| Crystal | Space group | System | Theory | Result | experiment |
|---|---|---|---|---|---|
| Ca$_2$V$_3$O$_8$ | P6$_3$ | - | r2SCAN+U and HSE06 | strongest infrared line 284 cm-1; strongest infrared line's intensity 2467 km/mol; total infrared intensity 15656 km/mol; highest polar longitudinal frequency 788 cm-1 | - |
| alpha-quartz GeO$_2$ | P3$_1$21 | - | r2SCAN | static dielectric constant 5.9 | GeO2 (P42/mnm): static permittivity 14.5 (single crystal, in the basal plane, infrared reflectance) |
| In$_2$(HPO$_3$)$_3$ | P6$_3$/m | at T = 300 K | r2SCAN | frequency below which heat is carried (50%) 41 cm-1; frequency below which heat is carried (90%) 76 cm-1 | - |
| Al$_2$CO | I$\bar{4}$2d | - | r2SCAN | rms displacement along one axis at 0 K (Al) 0.045 Å; rms displacement along one axis at 0 K (C) 0.051 Å; rms displacement along one axis at 0 K (O) 0.052 Å | - |
| Sc$_3$GaO | Cmcm | - | r2SCAN | mean phonon frequency (Sc) 218 cm-1; mean phonon frequency (Ga) 147 cm-1; mean phonon frequency (O) 360 cm-1 | - |
| Rb2Mn3Se4 | Ibam | at 300 K | r2SCAN+rVV10 | lattice thermal conductivity 1.4 W/(m K); isotopically pure lattice thermal conductivity 1.4 W/(m K); lattice thermal conductivity in 100 nm grains 1.2 W/(m K); lattice thermal diffusivity 0.96 mm²/s; isochoric heat capacity 1.47 MJ/(m³ K); heat capacity weighted anharmonic linewidth percent of frequency 1.6 | - |
| RbBiF$_6$ | R$\bar{3}$ | - | r2SCAN | static dielectric constant 5.4 | - |
| CdCN$_2$ | R$\bar{3}$m | - | r2SCAN | band edge's slope at 300 K (conduction edge at a fixed lattice) -0.58 meV/K; band edge's zero point shift (conduction edge at a fixed lattice) -221 meV; band edge's shift at 300 K (conduction edge at a fixed lattice) -320 meV | - |
| ZnTiTeO$_6$ | P$\bar{3}$1c | - | r2SCAN | static dielectric constant 22.1 | - |
| hexagonal Pr(OH)$_3$ | - | - | r2SCAN | isochoric specific heat at 298 K 0.593 J/(g K) | - |
| MgSiAsP | Cc | As 3d5/2 core level | HSE06 | binding energy from the valence band top 39.52 eV | - |
| perovskite CsCdF₃ | - | hole transport | r2SCAN + spin-orbit coupling | highest power factor over relaxation time (300 K) 34 ×10¹⁰ W/(m K² s); highest power factor over relaxation time (600 K) 62 ×10¹⁰ W/(m K² s); highest power factor over relaxation time (900 K) 84 ×10¹⁰ W/(m K² s) | - |